Computed values

Formula  Space group  System  Functional  Remark  Result  experiment
Ag2CdGeS4  No. 82  under biaxial strain of +1.5% in the (001) plane  r2SCAN  without LO-TO splitting  top optical phonon 366 cm⁻¹  -
Co2NiGe2  No. 160  ε_[11-20] = -0.8%, uniaxial  PBEsol  -  density of states within about 0.2 eV of the Fermi level 0.498 states/eV per atom; energy relative to the unstrained cell 0.365 meV/atom; uniaxial stress, positive in tension -1.242 GPa  -
NiB4  No. 166  -  MACE-MPA-0 (machine-learned potential)  -  volume 7.4 Å³ per atom  -
ordered CsBr0.75I0.25  No. 65  -  r2SCAN  doubtful  hole mass (harmonic mean over directions) 2.133 m_e  -
YScCu2  No. 123  -  PBEsol  -  elastic constant C13 65.98 GPa; elastic constant C33 135.7 GPa; elastic constant C44 39.77 GPa; Drude plasma energy (mean over directions) 4.739 eV; Drude plasma energy (in the basal plane) 5.020 eV; Drude plasma energy (along c) 4.120 eV  -
ZrCu3  No. 194  -  r²SCAN+SOC  -  density of states within about 0.2 eV of the Fermi level 0.703 states/eV per atom  -
tetrataenite (NiFe)  -  under biaxial strain of +1.5% in the (110) plane  PBEsol  -  net moment 1.60 μB per atom  unstrained NiFe (alloy, Fm-3m): saturation moment per atom = 1.64 μB (magnetic induction)
γ-Si3N4  Fd-3m  +2.4% uniaxial strain along [001], other dimensions held  HSE06  -  calculated band gap 4.53 eV  unstrained Si3N4 (Fd-3m): band gap = 4.85 eV (powder, soft X-ray emission and absorption)
Rb5AgO2Te  No. 123  -  PBEsol  -  shear modulus (Hill average) 9.54 GPa; Young's modulus (Hill average) 24.96 GPa; elastic constant C11 39.12 GPa; elastic constant C12 8.40 GPa; elastic constant C13 13.73 GPa; elastic constant C33 47.05 GPa  -
Y2O3  No. 194  -  HSE06  -  calculated smallest direct gap 4.962 eV  Y2O3 (Ia-3): band gap = 5.6 eV (approximate)
BaAsH  P21/m  -  QSGW  -  calculated smallest direct gap 1.938 eV  -
K3RbLi2Bi2  No. 6  -  MACE-MPA-0 (machine-learned potential)  -  bulk modulus 13 GPa  -